Simulation summary

[MACE-MPA-0 (machine-learned potential)] Ru2Co2PdSi10 in R3m: ΔH_f = -0.34 eV/atom
[r2SCAN+rVV10] Pd3In2PCl in R3m: electronic DOS in a window of about ±0.2 eV centered on the Fermi energy = 0.320 states/eV per atom
[DFT-PBE] zinc-blende AlN: atomic volume = 10.7 Å³/atom; vs expt.: AlN (P63mc): volume 10.43 Å³/atom (diffraction)
[DFT (LDA)] MoSeTe in No. 187 (remark: doubtful: it includes the strain energy of another functional's geometry): ΔH_f = -0.41 eV/atom
[DFT-PBEsol] TiHf2CN2 in No. 107, +1% biaxial strain parallel to (001), zero out-of-plane strain: mean NN distance = 2.167 Å, shortest bond length from Hf to its first coordination sphere = 2.171 Å, largest Hf–ligand distance in the first coordination shell = 2.349 Å
[DFT (LDA)] TiMnS2Br2 in No. 25: net magnetic moment μ = 0.62 μB per atom
[DFT-PBEsol] TlSbS2 in No. 166: wavenumber of the lowest-lying optical phonon at the Brillouin zone centre (negative if imaginary) = 48.09 1/cm
[DFT-PBEsol] BiSb in P2/c, -1% biaxial strain in the (001) plane: energy relative to the unstrained structure = 2.567 meV per atom, average of the two in-plane principal stresses (tension taken as positive) = -1.309 GPa
[DFT-r2SCAN] NiW in No. 123, biaxial ε_∥ = +1.6%, (001) plane (remark: doubtful): energy relative to the unstrained structure = 8.554 meV per atom
[DFT-PBEsol] BiAlO4 in No. 186: atomic volume = 25.8 Å³/atom
[DFT-PBE] chalcopyrite ZnGeAs2: wavenumber of the lowest-lying optical phonon at the Brillouin zone centre (negative if imaginary) = 66.15 1/cm
[PW91] ScAgO3 in Pm-3m, on the lattice of LaAgO3 (remark: doubtful): electronic DOS in a window of about ±0.2 eV centered on the Fermi energy = 0.281 states/eV per atom
[DFT-PBEsol] Al4As3Bi in No. 156: density = 4.507 g/cm3, mean NN distance = 2.496 Å, unit cell dimension a = 4.118 Å, unit-cell edge length c = 13.59 Å, avg. NN distance at the Bi site (4 neighbors) = 2.660 Å
[DFT-PBE] VTa2ZrN4 in No. 65, at p = 3 GPa: atomic volume = 10.5 Å³/atom
[DFT-PBE] MoNb in No. 10: ΔH_f = -0.07 eV/atom
[DFT-PBEsol] InGaPBi in Pmm2: wavenumber of the lowest-lying optical phonon at the Brillouin zone centre (negative if imaginary) = 24.68 1/cm
[r2SCAN+D3(BJ)] Zn2PI in No. 156: atomic volume = 25.4 Å³/atom
[MACE-MPA-0 (machine-learned potential)] MnCoSr2O5 in No. 123, ε = +2.4% along [001], all other strain components zero: energy relative to the unstrained structure = 4.418 meV per atom, σ (uniaxial, tension positive) = 4.398 GPa
[GW (G0W0 from PBEsol)] ordered In0.5Ga0.5P in No. 156, [1-100]–[11-20] shear strain: +3.6%: calculated band gap E_g = 1.22 eV; vs expt.: unstrained In0.5Ga0.5P (alloy, F-43m): band gap 1.9 eV (298 K, direct, random alloy (disordered Ga/In))
[MACE-MPA-0 (machine-learned potential)] Zr5Te2Se2 in No. 12, biaxial ε_∥ = -1%, (100) plane: energy relative to the unstrained structure = 1.556 meV per atom, average of the two in-plane principal stresses (tension taken as positive) = -1.030 GPa
[DFT-PBE] rock-salt LiBr in Fm-3m: G_Hill = 18.40 GPa, VRH-averaged elastic modulus E = 44.78 GPa, VRH Poisson's ratio = 0.217, longitudinal sound velocity v_l (polycrystalline) = 3.866 km/s, transverse wave speed c_T in a polycrystalline solid = 2.325 km/s; vs expt.: shear modulus 15.02 GPa (NaCl structure, polycrystal, 298 K, Voigt-Reuss-Hill average of single-crystal constants, from single-crystal elastic constants), Young's modulus 37.67 GPa (NaCl structure, polycrystal, 298 K, Voigt-Reuss-Hill average of single-crystal constants, from single-crystal elastic constants), Poisson's ratio 0.256 (298 K, isotropic value quoted from compiled elastic data), longitudinal speed of sound 3.62 km/s (at 298 K), transverse speed of sound 2.059 km/s (rock salt, 300 K, Hill average of single-crystal elastic constants, ultrasonic pulse)
[DFT (LDA)] NiMo3Ti2 in No. 8: electronic DOS in a window of about ±0.2 eV centered on the Fermi energy = 1.153 states/eV per atom
[DFT (LDA)] AlAgK2Cl6 in No. 225, biaxial ε_∥ = +1.6%, (001) plane: calculated minimum direct band gap = 1.606 eV
[PET-OMAD-S (machine-learned potential)] Ga2AlP3 in No. 9: ΔH_f = -0.46 eV/atom
[DFT-r2SCAN] ScKNa2F6 in No. 225 (remark: doubtful: it includes the strain energy of another functional's geometry): ΔH_f = -3.31 eV/atom
[SCAN] Ge4SSe2Te in No. 6, under uniaxial strain of -0.75% in the [100] direction: calculated band gap E_g = 0.78 eV
[PET-OMAD-S (machine-learned potential)] TaTe2, atomically thin sheet (remark: without LO-TO splitting): highest-frequency Γ mode without LO–TO splitting = 218 1/cm
[DFT (LDA)] KPdIn in F-43m, at 1.5 GPa: atomic volume = 24.8 Å³/atom
[DFT-PBE] SrPbZr2O6 in Pmm2, at 2.5 GPa (remark: doubtful): average electron effective mass = 1.22 mₑ
[HSE03] GeTe, atomically thin sheet, +0.5% in-plane biaxial strain: conduction band minimum below the vacuum level = 3.35 eV
[DFT-PBEsol] CoCuSr2O6 in No. 123, under uniaxial strain of +1% in the [100] direction: unit-cell edge length c = 7.564 Å, density = 5.901 g/cm3, mean NN distance = 2.030 Å, shortest bond length from Cu to its first coordination sphere = 1.902 Å, largest Cu–ligand distance in the first coordination shell = 1.968 Å, mean ε_trans = -0.309 %
[RPBE] WTaS4, atomically thin sheet: work function φ = 5.75 eV